First-principles data

## cubic Yb-Pt compound YbPt3 [Pm-3m], Ir_Pt, 1 in 24
r2SCAN results
remark: doubtful: it includes the strain energy of another functional's geometry
substitution energy E_sub: 1.0 eV

## α-cadmium diphosphide
mTASK results
calculated Eg: 2.5 eV
expt.: CdP2 (P43212): band gap 2.02 eV (single crystal, 293 K)

## monoclinic Ba-Pt-In-Sn compound BaPt2InSn [P2_1/m], (0 1 0) facet, 7.0 Å film
SevenNet-0 (machine-learned potential) results
surface energy γ: 0.6 J/m²

## hexagonal Ti-Pd-In-Ga compound Ti2Pd2InGa [P-6m2], Zr_Ti, 1 in 12
PBEsol results
density of states N(E) averaged over approximately EF ± 0.4 eV: 0.693 states/eV per atom